Simulation summary

DD-r²SCANH run on SnBr2 in No. 62, ε = +3% along [001], all other strain components zero finished: calculated smallest direct gap = 3.675 eV [lab value: unstrained SnBr2 (Pnma): band gap 3.4 eV]
GGA-PBEsol run on ordered SnS0.25Se0.75 in No. 123, lattice parameters set to Pb4SSe3 values finished: mean distance to the nearest neighbour = 2.993 Å, mean distance from the Sn site to its 6 nearest neighbours = 3.028 Å
r²SCAN+D3(BJ) run on C4HN5 in P21/c, +2.4% biaxial strain in the (010) plane finished: volume = 12.5 Å³/atom [lab value: unstrained C4HN5 (P21/c): volume 12.52 Å³/atom (110 K, diffraction)]
vdW-DF run on IrTi7 in No. 69 finished: density of states within about 0.2 eV of the Fermi level = 1.777 states/eV per atom
GGA-PBEsol run on UPb3 in No. 123 finished: volume = 26.6 Å³/atom [lab value: UPb3 (Pm-3m): volume 27.49 Å³/atom (diffraction)]
PET-OMAD-S (machine-learned potential) run on α-PbO2, [001] axis strained uniaxially by -1.6% finished: volume = 13.7 Å³/atom [lab value: unstrained PbO2 (Pbcn): volume 13.49 Å³/atom (diffraction)]
TM run on HfTi2Te6 in No. 162, ε_biax = +1.2% in the (0001) plane (remark: doubtful: the average over energy may be far from the value at the Fermi level itself, and can even change the other way) finished: density of states within about 0.2 eV of the Fermi level = 0.446 states/eV per atom
MACE-MPA-0 (machine-learned potential) run on AgVS2 in No. 194 (remark: without LO-TO splitting) finished: highest zone-center phonon = 379 cm-1
rev-vdW-DF2 run on BiSe2 in No. 12, ε_biax = +1.5% in the (001) plane, all other strains zero finished: calculated smallest direct gap = 0.625 eV
r²SCAN run on CsCl-type InLa, lattice parameters set to MgLa values finished: calculated band gap = 0.00 eV
v2-sregTM run on Cr6IrRh in No. 200, ε_biax = -2% in the (001) plane finished: density of states within about 0.2 eV of the Fermi level = 1.488 states/eV per atom
WC run on Cs2CAs2 in I4/mmm finished: electron effective mass = 0.85 m_e
rSCAN run on HfTi3Sn2 in P-6m2 finished: calculated band gap = 0.00 eV
PBEsol+SOC run on PuNi5 in No. 191, ε_biax = +1% in the (0001) plane (remark: doubtful) finished: density of states within about 0.2 eV of the Fermi level = 2.578 states/eV per atom, largest spin moment on one atom = 0.267 μB, largest orbital moment on one atom, in size = 0.868 μB
PBEsol+DMFT run on ordered FeAl1.5Ga0.5 in No. 227 finished: largest lasting moment of a d shell in the paramagnet = 0.379 μB, largest instantaneous moment of a d shell = 1.716 μB, mass enhancement of the quasiparticles = 1.452
HISS run on fcc Co finished: magnetic moment = 1.77 μB/atom [lab value: saturation moment per atom 1.8 μB (fcc)]